CeRu2As2 (I4/mmm), +2% biaxial strain in the (001) plane, other dimensions held
functional: LDA
net magnetic moment: 0.1 μB per atom
expt.: unstrained CeRu2As2 (I4/mmm): saturation moment per atom = 0.234 μB (powder, in a saturating field, along c, 2 K, high-field magnetisation along the easy axis)

Cu3As2O8 (P-1), -2.25% uniaxial strain along [100]
functional: BEEF-vdW
remark: not the ground state
net magnetic moment: 0.2 μB per atom

RhRuSr₈O₁₂ (R3̄, #148)
functional: r²SCAN
net magnetic moment: 0.1 μB per atom

Fe₃Si₂ (R3̄m, #166), -2.25% (0001) biaxial strain
functional: AM05
net magnetic moment: 0.9 μB per atom